Computed values

Within DFT-HSE06, Sc<sub>3</sub>GeN (Pm-3m) (external pressure of 6 GPa) is found to have a volume of 15.6 Å³/atom.

Within DFT-PBEsol, Ni2Ge (P-62m) (on the lattice of Pt2Ge) is found to have a density of states within about 0.2 eV of the Fermi level of 0.495 states/eV per atom.

Within DFT-PBEsol, NiCo<sub>4</sub>Ge<sub>2</sub> (R-3m) (-1.5% equibiaxial strain in (0001)) is found to have a density of states within about 0.2 eV of the Fermi level of 1.017 states/eV per atom, a spin polarisation near the Fermi level of -27.85 %, a largest spin moment on one atom of 0.570 μB, an energy relative to the unstrained cell of 7.472 meV/atom and a mean in-plane stress, positive in tension of -6.942 GPa.

Within DFT-PBEsol, Y<sub>4</sub>CoNi<sub>3</sub>Sn<sub>2</sub> (Cm) (-1.5% equibiaxial strain in (010)) is found to have a volume of 19.3 Å³/atom.

Within DFT-PBEsol, Cs4F3Br (Pmmm) is found to have an energy of formation of -2.43 eV/atom.

TaWCr<sub>2</sub>C<sub>4</sub> (C2/m) (fixed TaWV<sub>2</sub>C<sub>4</sub> cell) was studied in DFT-PBEsol, where its mean distance to the nearest neighbour equals 2.049 Å and its mean distance from the Cr site to its 6 nearest neighbours equals 2.090 Å.

Within PET-OMat-S (machine-learned potential), L10 VRh is found to have a volume of 13.7 Å³/atom. Measurements on VRh (P4/mmm) find a volume of 13.58 Å³/atom (diffraction).

Ba<sub>2</sub>CdZnO<sub>2</sub>S<sub>2</sub> (P3m1) was studied in r2SCAN+rVV10, where its energy of formation equals -1.99 eV/atom.

Within DFT-r2SCAN, Na<sub>3</sub>CrI<sub>6</sub> (P-31c) is found to have a volume of 36.7 Å³/atom.

Within DFT-r2SCAN, Hf<sub>3</sub>ZrIn<sub>2</sub>C<sub>2</sub> (P-3m1) is found to have an energy of formation of -0.87 eV/atom.

A two-dimensional crystal of Mo<sub>2</sub>S<sub>2</sub>SeTe (isotropic in-plane strain of +2.4%) was studied in r2SCAN+rVV10 (remark: doubtful), where its ionization energy equals 5.83 eV.

Sr2HfVO6 (P-1) was studied in PBE+U, where its lattice constant a equals 5.645 Å, its lattice constant b equals 5.650 Å and its lattice constant c equals 5.660 Å.

KBaP (F-43m) (-2.4% equibiaxial strain in (110)) was studied in DD-r2SCANH, where its calculated band gap equals 2.22 eV.

Within DFT-r2SCAN, ZrNi<sub>2</sub>Si<sub>2</sub> (I4/mmm) is found to have a lattice constant a of 3.749 Å, a lattice constant c of 9.647 Å, a density of 6.484 g/cm³, a mean distance to the nearest neighbour of 2.381 Å, a shortest distance from Si to its first shell of neighbours of 2.252 Å and a longest distance from Si to its first shell of neighbours of 2.328 Å. In experiments on ZrNi2Si2 (I4/mmm), a = 3.75, c = 9.68 Å (diffraction).

Within rMS-RPBEl, Hf<sub>4</sub>MoWPb<sub>2</sub> (P4/mmm) ((100) plane strained biaxially by +3%, remaining dimensions unchanged) is found to have a density of states within about 0.2 eV of the Fermi level of 0.536 states/eV per atom.

K<sub>2</sub>PbBr<sub>6</sub> (I4/m) was studied in DFT-r2SCAN, where its calculated band gap equals 0.97 eV.

Within DFT-PBEsol, LaCu<sub>5</sub> (F-43m) is found to have a density of states within about 0.2 eV of the Fermi level of 0.491 states/eV per atom, a shear modulus (Hill average) of 32.34 GPa, a Young's modulus (Hill average) of 88.64 GPa, an elastic constant C11 of 159.2 GPa, an elastic constant C12 of 91.61 GPa and an elastic constant C44 of 31.39 GPa.

Within PET-OMat-S (machine-learned potential), CsNaMnCl<sub>4</sub>Br<sub>2</sub> (I-4m2) is found to have a lowest optical phonon at the zone centre (negative if imaginary) of -77.18 cm⁻¹.

Within DFT-r2SCAN, AgPbSeF (P4/nmm) is found to have an energy of formation of -1.18 eV/atom.

LaCrH<sub>6</sub> (R-3m) was studied in r2SCANh, where its calculated band gap equals 2.40 eV.

Within vdW-DF-cx, LiNbF6 (R-3) (remark: doubtful: it relaxed to a cell whose proportions differ from the given one's by over 8%) is found to have an elastic constant C33 of 51.65 GPa, an elastic constant C44 of 19.95 GPa, a Poisson's ratio (Hill average) of 0.145, a longitudinal speed of sound in a polycrystal of 3.398 km/s, a transverse speed of sound in a polycrystal of 2.190 km/s and an elastic Debye temperature of 303.5 K.

Within DFT-HSE06, CaBiTe<sub>2</sub>Br (C2/m) is found to have a calculated smallest direct gap of 2.092 eV.

Na<sub>2</sub>ZnSnSe<sub>4</sub> (I-42m) (external pressure of 2 GPa) was studied in evGW0@r2SCAN, where its calculated band gap equals 3.00 eV.

CoPtPd<sub>2</sub> (I-4m2) was studied in HSEsol, where its calculated band gap equals 0.00 eV.